r²SCAN predicts that SrCaBiI in #160 (remark: without LO-TO splitting) has a highest phonon wavenumber at q = 0 (without LO–TO splitting) of 171 cm-1.
LDA predicts that HfZrCO in #123 has a lowest Γ-point phonon frequency excluding acoustic modes (imaginary reported as negative) of 166.4 cm-1.
GGA-PBEsol gives Cs2RbWF6 in #225 an E_form of -2.4 eV/atom.
PET-OMAD-S (machine-learned potential) gives Al2CO in I-42d an elastic stiffness constant C44 of 111.1 GPa and a polycrystalline Poisson's ratio ν (Hill average) of 0.296.
r²SCAN predicts that Be2Si2P3As in C2 has an E_form of -0.4 eV/atom.
GGA-PBEsol predicts that TiSi2C3 in P3m1 (remark: without LO-TO splitting) has a highest phonon wavenumber at q = 0 (without LO–TO splitting) of 816 cm-1.
HSE gives Pt3S2 in #155 an E_form of -0.1 eV/atom.
SevenNet-0 (machine-learned potential) gives ordered HgSn0.5Si0.5Bi2 in #82 an E_form of 0.2 eV/atom.
DSH gives CaAuO2 in #12 a computed VBM–CBM gap of 2.5 eV.
HSE predicts that TaNbV2N4 in Pmm2 has an E_form of -1.3 eV/atom.
GGA-PBEsol gives BaSrCaTeO6 in Cm a conduction-band effective mass of 0.50 m_e.
r²SCAN gives CsAu3Te2 in #164 (remark: doubtful: it relaxed to a cell whose proportions differ from the given one's by over 8%) a lowest Γ-point phonon frequency excluding acoustic modes (imaginary reported as negative) of 18.57 cm-1.
PET-OMAD-S (machine-learned potential) predicts that Ti2RuMoN2 in Imm2 has an E_form of -0.9 eV/atom.
GGA-PBEsol predicts that SnSe2O6 in #14 (+1.2% biaxial strain in the (100) plane) has an E_strained − E_unstrained of 0.631 meV atom⁻¹ and a mean in-plane normal stress in the tension-positive convention of 0.545 GPa.
GGA-PBEsol gives MgYAgCu in #216 a Θ_D (elastic) of 229.0 K.
GGA-PBEsol predicts that Sr2PbO4 in #139 has an atomic volume of 16 Å³/atom. Experimentally, Sr2PbO4 (Pbam) has a volume of 15.47 Å³/atom (diffraction).
r²SCAN predicts that RbLi2F3 in #71 has an E_form of -3.1 eV/atom.
r²SCAN gives Ba2SrPbS4 in #10 (remark: without LO-TO splitting) a highest phonon wavenumber at q = 0 (without LO–TO splitting) of 237 cm-1.
TASK gives ordered Cd0.8Hg0.2S0.2Se0.8 in #160 a hole effective mass m_h* harmonically averaged over directions of 0.301 m_e.
r2SCAN+SOC predicts that In2Ga4PSb5 in #156 has an atomic volume of 29 Å³/atom.
GGA-PBEsol gives SnN2 in Pa-3 an atomic volume of 11 Å³/atom.
r2SCAN+D3(BJ) gives Nb3MoS8 in #160 (-3% biaxial strain in the (0001) plane) a density of states within about 0.4 eV of the Fermi energy of 0.549 states/eV per atom, an E_strained − E_unstrained of 29.59 meV atom⁻¹ and a mean in-plane normal stress in the tension-positive convention of -8.722 GPa.
MACE-MPA-0 (machine-learned potential) predicts that RuNiCu in #156 has a lowest Γ-point phonon frequency excluding acoustic modes (imaginary reported as negative) of 110.5 cm-1.
LDA predicts that Ni4AlGe3 in Im-3m has an E_form of -0.3 eV/atom.